{"formula": "ordered Sb2Se0.5Te2.5", "case": "neutral vacancy on the Te sublattice (site 2 of 3) in a sheet, cell size N_atoms = 20", "xc": "DFT-r2SCAN", "remark": "doubtful", "ionization energy [eV]": 4.76}
{"formula": "body-centered cubic elemental potassium", "case": "(111) slab, 7.6 Å thick", "xc": "RPBE", "remark": "doubtful: it includes the strain energy of another functional's geometry", "surface energy [J/m2]": 0.11, "measured": "K (bcc, Im-3m): mean surface energy = 0.149 J/m²"}
{"formula": "α-LiGaO2", "sg": "R-3m", "case": "(11-20) surface, 8.7 Å film", "xc": "DFT (LDA)", "computed smallest direct gap [eV]": 2.759, "measured": "bulk LiGaO2 (Pna21): band gap = 5.6 eV (powder, optical band gap)"}
{"formula": "rock-salt TlBr", "sg": "Fm-3m", "case": "(001) surface, 6.8 Å film", "xc": "optB88-vdW", "electron affinity [eV]": 2.54}
{"formula": "Mo2CoAl", "sg": "F-43m", "case": "neutral vacancy on the Mo sublattice (next to 4 Co and 4 Mo), 32 atoms per supercell, pure elements as reference", "xc": "PET-OMAD-S (machine-learned potential)", "defect formation energy [eV]": 1.90}
{"formula": "YCrO4", "sg": "I41/a", "case": "La substituting for Y, 1 in 4", "xc": "DFT-PBE", "substitution energy [eV]": 0.20}
{"formula": "Si3C2Ge", "sg": "I-4m2", "case": "(100) surface, 8.2 Å film", "xc": "DFT (LDA)", "computed band gap [eV]": 0.00}
{"formula": "MnP-type palladium monosilicide", "sg": "Pnma", "case": "(001) slab, 12.2 Å thick", "xc": "DFT (LDA)", "density of states within about 0.2 eV of the Fermi level [states/eV per atom]": 0.400}